| Crystal | Symmetry | Method | Remark | Formation energy [eV/atom] | measured |
|---|---|---|---|---|---|
| trigonal PdAu6BiIn2 | P3m1 | AM05 | doubtful: it includes the strain energy of another functional's geometry | 0.02 | - |
| cubic double perovskite Sr2CrReO6 | - | DFT-PBE | doubtful | -2.29 | - |
| hexagonal ordered Si0.5Ge0.5 | P6_3/mmc | DFT (r2SCAN) | - | 0.47 | - |
| LiZn3 | P63/mmc | PET-OMat-S (machine-learned potential) | - | -0.17 | - |
| Fe3Pd2BiAs | Fd-3m | DFT-PBE | - | 0.14 | - |
| hexagonal AlWN2 | P-6m2 | DFT (LDA) | doubtful: it includes the strain energy of another functional's geometry | -0.78 | - |
| monoclinic ordered Zr0.25Ti0.75Si | P2_1/m | DFT-PBEsol | - | -0.87 | - |
| tetragonal Ca2SnPBr3 | P4/mmm | MS2 | - | -1.41 | - |
| rhombohedral ErNbO2 | R-3m | MACE-MPA-0 (machine-learned potential) | - | -2.32 | - |
| cubic Co3Ni20P6 | Fm-3m | DFT-PBE | - | -0.27 | - |
| rock-salt KCl | Fm-3m | DFT (r2SCAN) | - | -2.22 | formation enthalpy = -2.263 eV/atom (298 K, Kubaschewski thermochemical tables) |
| cubic Ca3BaO | Pm-3m | PBE+D3 | - | -0.81 | - |
| Li2CdPb | F-43m | DFT-PBEsol | - | -0.27 | - |
| hexagonal La3Au | P6_3/mmc | DFT-PBE | doubtful: it includes the strain energy of another functional's geometry | -0.21 | - |
| PdIrAl4 | P4/mmm | SCAN | doubtful: it includes the strain energy of another functional's geometry | -0.71 | - |
| trigonal ordered SnS1.5Se0.5 | P3m1 | PBE+D3(BJ) | - | -0.49 | - |
| orthorhombic Ag5AuSn2 | Pmm2 | rSCAN | doubtful: it includes the strain energy of another functional's geometry | 0.00 | - |
| trigonal Ba3SrTaNbSe9 | P3m1 | MACE-MPA-0 (machine-learned potential) | - | -1.32 | - |
| tetragonal VFeF6 | P4_2/mcm | PBE+U | - | -2.79 | - |
| orthorhombic Na2Mg2GeSe | Pmm2 | DFT (r2SCAN) | doubtful: it includes the strain energy of another functional's geometry | -0.48 | - |
| orthorhombic Fe4Co3Ni | Pmm2 | DFT-PBE | doubtful: it includes the strain energy of another functional's geometry | 0.07 | - |
| monoclinic ordered Ta0.75Nb0.25O2 | P2/m | DFT (r2SCAN) | doubtful: it includes the strain energy of another functional's geometry | -2.80 | - |
| monoclinic ordered Hf0.25Zr0.75Se2 | C2/m | DFT-PBE | - | -1.27 | - |
| monoclinic CuSO3 | P2_1/m | PBE+D3(BJ) | - | -0.55 | - |